orthorhombic GaH4InRb2 in Amm2; optB88-vdW; energy of formation: -0.23 eV/atom
MgZn4S3Se2 in R3m; PET-OMAD-S (machine-learned potential); elastic constant C44: 21.43 GPa; Poisson's ratio (Hill average): 0.320; longitudinal speed of sound in a polycrystal: 4.880 km/s; transverse speed of sound in a polycrystal: 2.509 km/s; elastic Debye temperature: 302.9 K
tetragonal BaCdTe2 in I-4m2; WC (remark: doubtful); mean electron mass: 0.31 m_e
rhombohedral InS (indium monosulfide) in R-3m, +1.5% shear strain between [11-20] and [0001]; rVV10; theoretical band gap: 0.33 eV; vs experiment: unstrained InS (Pnnm): band gap 1.9 eV (single crystal, 300 K, optical measurements)